First-principles data

Task: estimate the HSE06 hybrid DFT result for C₁₄H₁₄Cl₂CuN₂ [P-1, triclinic].
Answer: calculated minimum vertical gap between the valence and conduction bands 2.42 eV

Q: What does HSE06 hybrid DFT give for PbInS₂Br [P2₁/m, monoclinic]?
A: The calculated minimum vertical gap between the valence and conduction bands is 2.59 eV, the calculated band gap including spin-orbit coupling is 2.22 eV and the calculated smallest direct gap including spin–orbit coupling (SOC) is 2.50 eV.

Q: What does r2SCAN meta-GGA give for Ba₅TaN₅ [Pbcm, orthorhombic]?
A: The calculated minimum vertical gap between the valence and conduction bands is 1.51 eV and the calculated band gap including spin-orbit coupling is 1.35 eV.

Task: estimate the HSE06 hybrid DFT result for K₂FeVS₄ [Fddd, orthorhombic].
Answer: calculated minimum vertical gap between the valence and conduction bands 2.12 eV

Task: estimate the HSE06 hybrid DFT result for BeIn₂S₄ [I-42m, tetragonal].
Answer: calculated minimum vertical gap between the valence and conduction bands 2.75 eV and calculated band gap including spin-orbit coupling 2.74 eV

Task: estimate the HSE06 hybrid DFT result for BaLaBiO₄ [Imma, orthorhombic].
Answer: calculated minimum vertical gap between the valence and conduction bands 3.35 eV, calculated band gap including spin-orbit coupling 2.67 eV and calculated smallest direct gap including spin–orbit coupling (SOC) 2.96 eV

Q: What does HSE06 hybrid DFT give for K₂PbCdCl₆ [P4mm, tetragonal]?
A: The calculated minimum vertical gap between the valence and conduction bands is 4.09 eV, the calculated band gap including spin-orbit coupling is 3.00 eV and the calculated smallest direct gap including spin–orbit coupling (SOC) is 3.36 eV.

Q: What does HSE06 hybrid DFT give for RbTl(SeH)2 [I4/m]?
A: The calculated minimum vertical gap between the valence and conduction bands is 2.33 eV, the calculated band gap including spin-orbit coupling is 2.08 eV and the calculated smallest direct gap including spin–orbit coupling (SOC) is 2.08 eV.

Q: What does HSE06 hybrid DFT give for Cs₂Tl₄O₇ [P-31m, trigonal]?
A: The calculated minimum vertical gap between the valence and conduction bands is 1.15 eV, the calculated band gap including spin-orbit coupling is 1.07 eV and the calculated smallest direct gap including spin–orbit coupling (SOC) is 1.11 eV.

Q: What does r2SCAN meta-GGA give for Na₃Sr₂TaO₆ [C2/m, monoclinic]?
A: The calculated minimum vertical gap between the valence and conduction bands is 4.38 eV and the calculated band gap including spin-orbit coupling is 4.36 eV.

Q: What does HSE06 hybrid DFT give for Ag₆Cl₅F [C2/m, monoclinic]?
A: The calculated minimum vertical gap between the valence and conduction bands is 2.12 eV and the calculated band gap including spin-orbit coupling is 2.00 eV.

Task: estimate the r²SCAN+U result for ZrMoO₄ [C2/m, monoclinic].
Answer: calculated minimum vertical gap between the valence and conduction bands 1.52 eV

Q: What does HSE06 hybrid DFT give for C16H16N2O4Se [C2/c]?
A: The calculated minimum vertical gap between the valence and conduction bands is 2.76 eV and the calculated band gap including spin-orbit coupling is 2.76 eV.

Task: estimate the HSE06 hybrid DFT result for brownmillerite Sr₂Fe₂O₅ [Pbcm, orthorhombic].
Answer: calculated minimum vertical gap between the valence and conduction bands 3.29 eV
Experimentally, Sr2Fe2O5 (Ima2) has a band gap of 2.0 eV (film, optical transmission edge).

Task: estimate the HSE06 hybrid DFT result for Na₂CaCoO₄ [I-4, tetragonal].
Answer: calculated minimum vertical gap between the valence and conduction bands 2.87 eV

Task: estimate the HSE06 hybrid DFT result for Na₄AlSbO₆ [C2, monoclinic].
Answer: calculated minimum vertical gap between the valence and conduction bands 5.18 eV, calculated band gap including spin-orbit coupling 5.08 eV and calculated smallest direct gap including spin–orbit coupling (SOC) 5.17 eV

Task: estimate the HSE06 hybrid DFT result for Ra₂CmMoO₆ [I4/mmm, tetragonal].
Answer: calculated minimum vertical gap between the valence and conduction bands 1.01 eV

Q: What does HSE06 hybrid DFT give for C28H30N4O14S2 [P-1]?
A: The calculated minimum vertical gap between the valence and conduction bands is 4.27 eV and the calculated band gap including spin-orbit coupling is 4.23 eV.

Q: What does r²SCAN+rVV10 give for RbTmZnTe₃ [Cmcm, orthorhombic] (remark: 4f levels left out)?
A: The calculated minimum vertical gap between the valence and conduction bands is 1.70 eV, the calculated band gap including spin-orbit coupling is 1.47 eV and the calculated smallest direct gap including spin–orbit coupling (SOC) is 1.47 eV.

Task: estimate the HSE06 hybrid DFT result for La₃Ta₂N₅S₂ [I4/mmm, tetragonal].
Answer: calculated minimum vertical gap between the valence and conduction bands 1.22 eV, calculated band gap including spin-orbit coupling 1.05 eV and calculated smallest direct gap including spin–orbit coupling (SOC) 1.09 eV

Q: What does r²SCAN+U give for La₂CuZrO₆ [P2₁/m, monoclinic]?
A: The calculated minimum vertical gap between the valence and conduction bands is 1.65 eV.

Q: What does HSE06 hybrid DFT give for AgVSe2 [Pbcm]?
A: The calculated minimum vertical gap between the valence and conduction bands is 1.39 eV.

Task: estimate the HSE06 hybrid DFT result for RbEuGaTe3 [Cmcm].
Answer: calculated minimum vertical gap between the valence and conduction bands 0.51 eV

Task: estimate the r²SCAN+rVV10 result for CsZnPuSe3 [Cmcm].
Answer: calculated minimum vertical gap between the valence and conduction bands 0.71 eV and calculated band gap including spin-orbit coupling 0.51 eV

Q: What does r²SCAN+rVV10 give for NaBa₄Sb₃O [I4/mcm, tetragonal]?
A: The calculated minimum vertical gap between the valence and conduction bands is 1.22 eV and the calculated band gap including spin-orbit coupling is 0.86 eV.

Task: estimate the HSE06 hybrid DFT result for CsNaAl2Cl8 [R-3].
Answer: calculated minimum vertical gap between the valence and conduction bands 7.01 eV and calculated band gap including spin-orbit coupling 6.98 eV

Task: estimate the r²SCAN+rVV10 result for K3Pr2YS6 [C2/m] (remark: 4f levels left out).
Answer: calculated minimum vertical gap between the valence and conduction bands 2.85 eV

Task: estimate the HSE06 hybrid DFT result for RuAsP [P2/m].
Answer: calculated minimum vertical gap between the valence and conduction bands 1.51 eV and calculated band gap including spin-orbit coupling 0.69 eV
Experimentally, RuAsP (phase not stated) has an optical gap of 0.8 eV (298 K, approximate, sintered powder, diffuse reflectance).

Q: What does HSE06 hybrid DFT give for Na4MnO4 [P-1]?
A: The calculated minimum vertical gap between the valence and conduction bands is 2.53 eV.

Q: What does HSE06 hybrid DFT give for C₄H₁₄CaN₂O₇ [P-1, triclinic]?
A: The calculated minimum vertical gap between the valence and conduction bands is 6.49 eV and the calculated band gap including spin-orbit coupling is 6.23 eV.

Q: What does GW (G0W0@r²SCAN) give for BaAs₂ [Pc, monoclinic]?
A: The calculated minimum vertical gap between the valence and conduction bands is 0.95 eV, the QP renormalization factor Z_VBM is 0.74, the QP renormalization factor Z_CBM is 0.76, the calculated band gap including spin-orbit coupling is 0.92 eV and the calculated smallest direct gap including spin–orbit coupling (SOC) is 0.92 eV.

Q: What does HSE06 hybrid DFT give for palmierite-type Ba₃Nb₂O₈?
A: The calculated minimum vertical gap between the valence and conduction bands is 6.23 eV and the calculated band gap including spin-orbit coupling is 6.14 eV.